compound	symmetry	system	functional	result	experiment
LuGa3	Pm-3m	-	rSCAN	volume 18.0 Å^3/atom	volume = 18.11 Å³/atom (diffraction)
ordered Hf0.75Zr0.25O2	P-42m	(001) plane strained biaxially by -1.5%	PBE	electron band mass 0.98 m_0	-
Li2Co3TaO8	R-3m	uniaxially strained by +2% along [0001]	PBEsol	cell length a 5.742 Å; c-axis length 14.15 Å; ρ 6.162 g/cc; mean nearest-neighbor separation 1.909 Å; shortest center-to-vertex distance in the O coordination polyhedron 1.901 Å; longest O–X distance (X = first-shell neighbor) 2.032 Å	-
GeBiSb3Te7	P3m1	-3% biaxial strain in the (11-20) plane	rev-vdW-DF2	strain energy per atom 15.49 meV atom⁻¹; mean in-plane stress (negative in compression) -2.801 GPa	-
rutile vanadium dioxide	P4_2/mnm	-	PBE	volume 9.9 Å^3/atom	volume = 9.77 Å³/atom (diffraction)
NiFe	R-3m	(0001) plane strained biaxially by +1.6%	EAM (force field)	strain energy per atom 5.946 meV atom⁻¹; mean in-plane stress (negative in compression) 5.201 GPa	-
silver bismuth selenide	P4/mmm	-	PET-OMat-S (machine-learned potential)	volume 25.5 Å^3/atom	AgBiSe2 (R-3m): volume = 24.77 Å³/atom (diffraction)
Mg3Zn2O5	R-3m	at 2 GPa	LAK	electron band mass 0.36 m_0	-